Computed values

[r2SCAN+U+rVV10] CrPb₂NaCl₈ [No. 10]: hole effective mass mh* at 12° from the (001) normal = 0.71 m_0, valence-band hole effective mass at an angle of 12° to a = 1.7 m_0, hole effective mass along [010] = 3.6 m_0
[r2SCAN+rVV10] ULiI₆ [No. 162]: ΔE to next VB (same spin) = 0.17 eV
[r2SCAN] LiMnSnS4 [Imma]: mean Mn spin magnetic moment including the spin polarization it induces = 4 μ_B
[r2SCAN+rVV10] Ba2AuP3 [P21/c]: stiffness coefficient c11 = 84.9 GPa, stiffness coefficient c12 = 38.8 GPa, stiffness coefficient c13 = 32.5 GPa, stiffness coefficient c22 = 136 GPa, stiffness coefficient c23 = 38.4 GPa, stiffness coefficient c33 = 85.0 GPa
[r2SCAN+rVV10] Ta₂Se [No. 129] (remark: metallic, and in good metals electrons carry most of the heat): charge-carrier thermal conductivity LσT at room temperature calculated with r²SCAN = 5.2 W m⁻¹ K⁻¹, K/G = 1.82, longitudinal acoustic velocity = 3.42 km/s, transverse sound velocity = 1.93 km/s, Debye-averaged speed of sound = 2.14 km/s, TD = 240 K, minimum lattice contribution to the thermal conductivity = 0.57 W m⁻¹ K⁻¹; vs experiment: Debye temperature = 271 K (layered tetragonal, tP6, ceramic, calorimetric, heat capacity)
[r2SCAN] CuNa₂Si₄O₁₀ [No. 2]: volume per atom = 12.6 Å³/atom; vs experiment: volume = 12.58 Å³/atom (diffraction)
[r2SCAN] Au₂Pt₇Y₃ [No. 166]: interband ε2 at 3 eV = 12, interband ε2 at 5 eV = 6.2
[r2SCAN+rVV10] C₁₆H₁₂O₅Zn [No. 13]: electric field gradient Vzz at Zn = -5.71 ×10²¹ V/m², Zn-site field-gradient asymmetry parameter = 0.53, unsigned quadrupole coupling constant (QCC) of Zn = 16.8 MHz, frequency of the uppermost Zn NQR line = 4.82 MHz
[r2SCAN] PaLaLiN₃ [No. 63]: electron effective mass mn* (density of states) = 1.3 m_0, effective density of states in the conduction band at room temperature = 3.8e+19 cm⁻³, energy offset of the second conduction band from the first = 0.04 eV, effective mass of holes = 1.7 m_0, hole density-of-states effective mass = 3.8 m_0, NV (300 K) = 1.8e+20 cm⁻³
[r2SCAN+rVV10] C₂₈H₄₆Li₂N₄ [No. 2]: electric field gradient Vzz at Li = 0.19 ×10²¹ V/m², Li-site field-gradient asymmetry parameter = 0.35, unsigned quadrupole coupling constant (QCC) of Li = 0.184 MHz, frequency of the uppermost Li NQR line = 0.094 MHz
[r2SCAN] Y2Pd3AuSi4 [P-4m2]: optical dielectric constant (real part, 633 nm) = -0.86, ε″(633 nm) = 13
[r2SCAN] RhEu₂SbO₇ [No. 74]: Eu 5d partial density of states at the Fermi level per eV per Eu atom = 0.031, Eu 4f partial density of states at the Fermi level per eV per Eu atom = 2.64, Rh 4d partial density of states at the Fermi level per eV per Rh atom = 0.43, Sb 5s partial density of states at the Fermi level per eV per Sb atom = 0.003, Sb 5p partial density of states at the Fermi level per eV per Sb atom = 0.019, O 2p partial density of states at the Fermi level per eV per O atom = 0.096
[r2SCAN] SnZn₂F₆ [No. 162], Mössbauer hyperfine parameters of 119Sn: isomer shift (IS) at the Sn site relative to CaSnO₃ or SnO₂ = 4.59 mm/s, electric quadrupole splitting at the tin nucleus = 0.13 mm/s, electric field gradient Vzz at Sn = -1.56 ×10²¹ V/m², Sn-site field-gradient asymmetry parameter = 0.00
[r2SCAN] Pd₁₂Y₄Si [No. 229]: enthalpy of formation = -0.94 eV atom⁻¹
[r2SCAN+rVV10] BiTlRbCs [No. 44]: volume-normalised absorption cross-section of a small spherical particle in water over 400–700 nm = 12 μm²/μm³, volume-normalised absorption cross-section of a small spherical particle in water over 700–1350 nm = 6.6 μm²/μm³
[r2SCAN+rVV10] UMnBa₃S₆ [No. 167]: stiffness coefficient c11 = 97.4 GPa, stiffness coefficient c12 = 36.1 GPa, stiffness coefficient c13 = 28.9 GPa, stiffness coefficient c33 = 124 GPa, stiffness coefficient c44 = 29.9 GPa, stiffness coefficient c14 = 3.0 GPa
[r2SCAN+rVV10] PtRh3Te8 [C2/m]: Pt 5d partial density of states at the Fermi level per eV per Pt atom = 0.11, Rh 4d partial density of states at the Fermi level per eV per Rh atom = 0.29, Te 5s partial density of states at the Fermi level per eV per Te atom = 0.012, Te 5p partial density of states at the Fermi level per eV per Te atom = 0.46
[r2SCAN] Sn₂ZnHo [No. 129]: DOS at the Fermi level = 0.38 per eV per atom
[HSE06] GaOF [P41212]: theoretical smallest direct gap = 5.07 eV, theoretical band gap with SOC = 5.07 eV
[r2SCAN] AuAg₂Mg₃Sc₂ [No. 115]: mean Bader effective charge QB of Sc = 1.46 e, mean Bader effective charge QB of Mg = 1.22 e, mean Bader effective charge QB of Ag = -2.29 e, mean Bader effective charge QB of Au = -2.02 e
[r2SCAN] Rb2Zn(H2P2O7)2·2H2O [P-1]: unsigned quadrupole coupling constant (QCC) of Zn = 1.82 MHz, frequency of the uppermost Zn NQR line = 0.486 MHz
[r2SCAN] Y2TiPt3Ga4 [P-4m2]: distance between the nearest platinum and gallium atoms = 2.47 angstrom, distance between the nearest titanium and gallium atoms = 2.61 angstrom, distance between the nearest yttrium and gallium atoms = 3.09 angstrom
[r2SCAN] Hf₂BBi [No. 166]: bare Drude plasma energy = 4.98 eV, unscreened plasma energy (minimum over polarisation directions) = 3.35 eV, position of the lowest plasmon resonance = 17.88 eV, localized surface plasmon resonance quality factor −ε1/ε2 at 633 nm = 0.12, fraction of incident sunlight absorbed by an opaque specimen = 43 %, daylight transmission at 10 nm thickness = 25 %
[r2SCAN] Al₃Zn₃Ag [No. 176] (remark: elastically unstable): stiffness coefficient c11 = 121 GPa, stiffness coefficient c12 = 86.4 GPa, stiffness coefficient c13 = 72.6 GPa, stiffness coefficient c33 = 94.9 GPa, stiffness coefficient c44 = -3.6 GPa
[r2SCAN+rVV10] Sn₅Te₄Se [No. 139]: bulk elastic modulus = 48 GPa
[r2SCAN] Bi₆SeO₁₂ [No. 148]: electron effective mass mn* (density of states) = 2.4 m_0, effective density of states in the conduction band at room temperature = 9.5e+19 cm⁻³, energy offset of the second conduction band from the first = 1.24 eV, effective mass of holes = 1.5 m_0, hole density-of-states effective mass = 4.3 m_0, NV (300 K) = 2.2e+20 cm⁻³
[r2SCAN] Ca2CrO4(IO3)2·H2O [P21/c]: theoretical direct band gap with SOC = 3.15 eV
[r2SCAN+rVV10] PuTe₂ [No. 129]: DOS at the Fermi level = 0.96 per eV per atom
[r2SCAN] GaCaBaGeN [No. 11]: Ba 5d partial density of states at the Fermi level per eV per Ba atom = 0.029, Ca 3d partial density of states at the Fermi level per eV per Ca atom = 0.008, Ga 4s partial density of states at the Fermi level per eV per Ga atom = 0.00, Ga 4p partial density of states at the Fermi level per eV per Ga atom = 0.021, Ge 4s partial density of states at the Fermi level per eV per Ge atom = 0.00, Ge 4p partial density of states at the Fermi level per eV per Ge atom = 0.014
[r2SCAN] Ni5Rh2Pd2 [P-1]: theoretical energy band gap = 0.00 eV
[r2SCAN] Al₂GaPtSc₃Ge₂ [No. 38]: Ge 4p partial density of states at the Fermi level per eV per Ge atom = 0.15
[r2SCAN] Ag₆Y₂La [No. 191]: stiffness coefficient c11 = 119 GPa, stiffness coefficient c12 = 88.7 GPa, stiffness coefficient c13 = 45.6 GPa, stiffness coefficient c33 = 67.0 GPa, stiffness coefficient c44 = 18.8 GPa